## aluminum orthophosphate in P21, biaxial ε∥ = -2.4%, (001) plane
LDA results
atomic volume: 14 Å^3/atom
experimental value: unstrained AlPO4 (P3121): volume = 12.89 Å³/atom (diffraction)

## Sc2ZrMg in Pmm2
HISS results
calculated band gap: 0.0 eV

## Li2H4O2BrI in Pmm2
LDA results
calculated minimum direct energy gap: 3.887 eV

## YScIn2N4 in P4mm, biaxial ε∥ = -1%, (001) plane
r2SCAN results
E(ε) − E(0): 2.449 meV atom⁻¹
mean biaxial stress (tension positive): -3.100 GPa

## Mg3Zn2Ag3 in P-62m
r2SCAN results
formation energy: -0.1 eV atom⁻¹

## RbCeS2 in R-3m, [1-100] axis strained uniaxially by +1.2%
PBEsol results
net magnetic moment μ: 0.2 μB/atom

## Cd2Zn5Se7 in R3m
PBEsol results
elastic-constant Debye temperature TD: 238.1 K

## Ba5SSe4 in Immm, [010] axis strained uniaxially by +1.6%
optPBE-vdW results
atomic volume: 37 Å^3/atom

## Si3GeSn2 in I-4m2, +3% biaxial strain in the (001) plane, other dimensions held
LDA results
E(ε) − E(0): 19.88 meV atom⁻¹
mean biaxial stress (tension positive): 4.152 GPa

## ZrTi2Ni3Si3 in P3m1, biaxial ε∥ = -1.5%, (0001) plane
r2SCAN results
atomic volume: 15 Å^3/atom

## TiNbRu3Al in Amm2
LDA results
remark: doubtful: it includes the strain energy of another functional's geometry
formation energy: -0.6 eV atom⁻¹

## boron(III) chloride in P63/m, 2 GPa
vdW-DF3-opt2 results
atomic volume: 21 Å^3/atom
experimental value: BCl3 (P63/m) at ambient pressure: volume = 26.21 Å³/atom (diffraction)

## BaPbF2Br2 in P4mm
HSE06 results
calculated minimum direct energy gap: 4.435 eV

## Mg5Se2Te3 in R3m
PBEsol results
lowest optical phonon frequency at Γ (imaginary shown as negative): 25.47 cm⁻¹
average electronic part of the relative permittivity: 5.358
n∞ (orientational average): 2.315

## InGa3P3Sb in R3m
PET-OMAD-S (machine-learned potential) results
atomic volume: 23 Å^3/atom

## BaSrZnAg in F-43m
WC results
remark: without LO-TO splitting
highest Γ-point phonon frequency: 117 cm⁻¹

## LiGaSnS4 in I-4
PBEsol results
me*: 0.35 m_0

## Nb2WSi6 in C222, lattice fixed to that of V2WSi6
PBEsol results
remark: without LO-TO splitting
highest Γ-point phonon frequency: 477 cm⁻¹

## Zn5S2Se3 in Imm2
Stillinger-Weber (force field) results
remark: without LO-TO splitting
highest Γ-point phonon frequency: 440 cm⁻¹

## MgB2GeN4 in I-42m
PBEsol+D3(BJ)-ATM results
ε(0): 11

## Ga2Al2As3Bi in R3m
PBEsol results
lowest optical phonon frequency at Γ (imaginary shown as negative): 32.87 cm⁻¹
direction-averaged lattice contribution to the thermal conductivity at room temperature: 10.74 W m⁻¹ K⁻¹
lattice thermal conductivity perpendicular to the c axis at room temperature: 14.13 W m⁻¹ K⁻¹
isotropic average of the lattice thermal conductivity tensor at room temperature in the absence of isotopic disorder: 10.81 W m⁻¹ K⁻¹

## Be2Cd2SeTe3 in Amm2
PET-OMat-S (machine-learned potential) results
bulk elastic modulus: 46 GPa

## Ba2SrIn4O9 in R32
r2SCAN results
mass density: 6.603 g/cm^3
avg. NN distance rNN: 2.242 Å
cell parameter a: 5.872 Å
c-axis length: 24.39 Å
average bond length from Sr to its 3 closest atoms: 2.481 Å

## Lu3O4Br in P4/mmm
r2SCAN results
atomic volume: 16 Å^3/atom

## K6Au4BrCl in I4/mmm
PBEsol results
formation energy: -0.7 eV atom⁻¹

## TaNiCuAl in F-43m, lattice fixed to that of TaIrCuAl
mBEEF results
density of states within about 0.2 eV of the Fermi energy: 0.463 states/eV per atom
average electron speed at the Fermi level: 4.538 10⁵ m/s
largest on-site spin moment: 0.000 μB

## Rh3Pt6Zn2Cd in C2/m
WC results
remark: doubtful: it includes the strain energy of another functional's geometry
mixing energy relative to RhPt2Zn and RhPt2Cd in the Cmmm structure: 5.051 meV atom⁻¹

## Ba2ZrTiO6 in Fm-3m, -0.75% uniaxial strain along [111]
r2SCAN results
lowest optical phonon frequency at Γ (imaginary shown as negative): 119.9 cm⁻¹
average electronic part of the relative permittivity: 5.126
n∞ (orientational average): 2.264
linear birefringence (e-ray index minus o-ray index): -0.006

## Bi4P2Se3S in Cm
PBEsol results
calculated band gap: 0.0 eV

## CdZn2SeTe2 in I-4m2
HSE06 results
me*: 0.11 m_0

## ZnAlAsS in R3m, biaxial ε∥ = -3.6%, (0001) plane
HSE06 results
calculated minimum direct energy gap: 2.209 eV

## RbKNa4H6 in C2/m
LDA results
polycrystalline P-wave velocity: 4.583 km/s
vt (polycrystal): 2.757 km/s
elastic-constant Debye temperature TD: 356.8 K